DFT results

- AlTaTe4 (space group No. 187): LDA volume 25.9 Å^3/atom
- NbN (space group I41md): r2SCAN volume 10.9 Å^3/atom [observed: NbN (Fm-3m): volume = 10.47 Å³/atom (diffraction)]
- cubic BaTiO3 (space group Pm-3m): SevenNet-0+D3(BJ) (machine-learned potential) volume 12.9 Å^3/atom [observed: volume = 12.89 Å³/atom (diffraction)]
- Pb5STe4 (space group I4/mmm), -1% biaxial strain in the (001) plane: PBEsol volume 31.4 Å^3/atom
- V2NbCN2 (space group No. 6): PBEsol volume 10.1 Å^3/atom
- Tl2PBr (space group P4/mmm): SevenNet-0 (machine-learned potential) volume 25.2 Å^3/atom
- WMoO6 (space group Pmm2): LDA volume 13.6 Å^3/atom
- PdCo2IrGe2 (space group No. 187): PET-OMat-S (machine-learned potential) volume 13.6 Å^3/atom
- cubic AlLaO3: LDA volume 10.5 Å^3/atom [observed: volume = 11.08 Å³/atom (diffraction)]
- ScTaO4 (space group No. 4), under uniaxial strain of +1% in the [100] direction: PET-MAD-S 1.6 (machine-learned potential) volume 10.9 Å^3/atom
- HfTiCu2Ge2 (space group No. 65): PBEsol volume 14.9 Å^3/atom
- Ta2NbMoC4 (space group No. 12), biaxially strained by +0.75% in the (100) plane: MACE-MPA-0 (machine-learned potential) volume 11.2 Å^3/atom
- In4SbN3 (space group No. 215): r2SCAN+D3(BJ)-ATM volume 19.4 Å^3/atom
- AlN (space group No. 187): r2SCAN+rVV10 volume 11.9 Å^3/atom [observed: AlN (P63mc): volume = 10.43 Å³/atom (diffraction)]
- Al2SnO5 (space group No. 2), biaxially strained by -1.6% in the (001) plane: SevenNet-l3i5 (machine-learned potential) volume 10.7 Å^3/atom
- Ba2LaCu3O7 (space group Pmmm): PBE volume 14.2 Å^3/atom